First-principles data

La2RuGaO6 (space group P4/mmm) / PBE (remark: doubtful: it includes the strain energy of another functional's geometry) / ΔEf: -2.25 eV per atom
rock-salt zirconium mononitride (space group Fm-3m) / PBE / ΔEf: -1.84 eV per atom; vs experimental value: formation enthalpy -88 kcal/mol (rock-salt, 298 K)
HfZrSnS6 (space group P3m1) / rev-vdW-DF2 / ΔEf: -1.05 eV per atom
In3GaAlSb5 (space group Cm) / PBE / ΔEf: -0.13 eV per atom
PbRuO3 (space group Imma) / MACE-MPA-0 (machine-learned potential) / ΔEf: -1.09 eV per atom
BaSrZrNbO6 (space group F-43m) / LDA (remark: doubtful: it includes the strain energy of another functional's geometry) / ΔEf: -3.42 eV per atom
Li2Ga2SSe3 (space group P3m1) / optB88-vdW / ΔEf: -0.64 eV per atom
Pb3Mg3S2Se4 (space group P4mm) / r²SCAN / ΔEf: -0.99 eV per atom
CaCdSi2O6 (space group C2/c) / LDA / ΔEf: -2.91 eV per atom
GaAlN2 (space group Pm) / PBE (remark: doubtful: it includes the strain energy of another functional's geometry) / ΔEf: -0.73 eV per atom
TaWS3Te (space group P3m1) / PET-OMat-S (machine-learned potential) (remark: doubtful: it includes the strain energy of another functional's geometry) / ΔEf: -0.72 eV per atom
KLuZr2O6 (space group Pmm2) / SCAN / ΔEf: -3.45 eV per atom
La3AlGe (space group Pm-3m) / PET-OMat-S (machine-learned potential) / ΔEf: -0.11 eV per atom
Al4TeSeS2 (space group P3m1) / LDA (remark: doubtful: it includes the strain energy of another functional's geometry) / ΔEf: -0.71 eV per atom
Pt2Ge (space group P63/mmc) / TPSS (remark: doubtful: it includes the strain energy of another functional's geometry) / ΔEf: -0.25 eV per atom
rock-salt lutetium monosulfide (space group Fm-3m) / PBEsol / ΔEf: -2.01 eV per atom; vs experimental value: formation enthalpy -416.6 kJ/mol, or -2.159 eV/atom (powder, 298 K, Knudsen effusion mass spectrometry with Gibbs-Duhem integration)